Calculated properties

optB88-vdW gives CaGaN (P4/nmm) a volume of 16.2 Å³ per atom. Experiment gives CaGaN (P4/nmm) a volume of 16.05 Å³/atom (diffraction).
PBEsol predicts that Ag2ZnSiS4 (Pc) (-1% uniaxial strain along [001]) has a volume of 20.1 Å³ per atom.
PET-MAD-S 1.6 (machine-learned potential) predicts that ScGa5N6 (P3m1) has a volume of 11.9 Å³ per atom.
r2SCAN gives Y3Sc2InN6 (C2/m) a volume of 13.3 Å³ per atom.
LDA predicts that Ca2PdNiZn (Imm2) has a volume of 18.8 Å³ per atom.
PET-OMat-S (machine-learned potential) gives Sr2Au2Zn3Si3 (C2) a volume of 20.5 Å³ per atom.
PBEsol predicts that SnSi4O9 (C2) has a volume of 11.1 Å³ per atom.
r2SCAN predicts that ordered Sn$_{0.4}$Si$_{0.2}$Ge$_{0.4}$ (Cm) has a volume of 26.8 Å³ per atom.
rSCAN gives Co$_{3}$GeAl$_{2}$ (P4/mmm) a volume of 11.5 Å³ per atom.
PBEsol gives BaAuSi$_{2}$Ge (I4mm) a volume of 20.8 Å³ per atom.
r2SCAN gives In3Al2AsSb4 (R3m) (at 1.5 GPa) a volume of 30.6 Å³ per atom.
HSE06 gives YSeO (Cmce) a volume of 17.9 Å³ per atom.
GFN1-xTB (tight binding) gives rock-salt InP (Fm$\bar{3}$m) (+0.5% biaxial strain in the (110) plane) a volume of 20.2 Å³ per atom. In experiments on unstrained InP (F-43m), the volume is 25.41 Å³/atom (diffraction).
PET-OMat-S (machine-learned potential) gives SrIrGe$_{3}$ (I4mm) a volume of 20.8 Å³ per atom.
PBEsol gives LuAg$_{2}$In (Fm$\bar{3}$m) a volume of 19.7 Å³ per atom.
PBEsol gives Au$_{2}$Ag$_{3}$ (R$\bar{3}$m) a volume of 16.7 Å³ per atom.
r2SCAN-L gives Mg$_{2}$ZrO$_{4}$ (Pbam) a volume of 11.4 Å³ per atom.
SG4 gives Zr3N (R-3c) a volume of 17.7 Å³ per atom.
PBEsol+D3(BJ) gives tetragonal GeP (I4mm) a volume of 16.9 Å³ per atom. In experiments on GeP (C2/m), the volume is 20.75 Å³/atom (90 K, diffraction).
r2SCAN gives KSbTe$_{2}$ (P4mm) a volume of 39.6 Å³ per atom.
OFR2 predicts that Mg$_{5}$In (P$\bar{6}$2m) has a volume of 21.8 Å³ per atom.
PET-OMat-S+D3(BJ) (machine-learned potential) gives Mg2Cd3S3Te2 (R3m) (-0.8% uniaxial strain along [11-20]) a volume of 27.7 Å³ per atom.
r2SCAN predicts that ordered GaP$_{0.75}$As$_{0.25}$ (R$\bar{3}$m) has a volume of 17.3 Å³ per atom.
r2SCAN gives InGa5P5Sb (P3m1) a volume of 22.5 Å³ per atom.
PBEsol predicts that Ti2NbSn (Cmcm) has a volume of 17.5 Å³ per atom.
LDA predicts that NiPtSb$_{2}$ (P$\bar{3}$m1) has a volume of 18.4 Å³ per atom.
r2SCAN predicts that HfMoSn$_{2}$S$_{8}$ (C2/m) (-0.75% biaxial strain in the (010) plane) has a volume of 22.9 Å³ per atom.
rigid-ion Morse (force field) gives SrSnO$_{3}$ (R$\bar{3}$c) a volume of 13.4 Å³ per atom. As measured, SrSnO3 (Pnma) has a volume of 13.13 Å³/atom (diffraction).
HSE06 gives ordered In$_{0.8}$Al$_{0.2}$P$_{0.2}$As$_{0.8}$ (Imm2) a volume of 26.7 Å³ per atom.
MACE-MPA-0 (machine-learned potential) predicts that Ba$_{2}$PtCu (Amm2) has a volume of 31.4 Å³ per atom.
PET-OMat-S (machine-learned potential) gives TaFeNi$_{2}$ (I4/mmm) a volume of 12.5 Å³ per atom.
PET-OMAD-S (machine-learned potential) predicts that LuWN$_{3}$ (P2$_{1}$/m) has a volume of 14.2 Å³ per atom.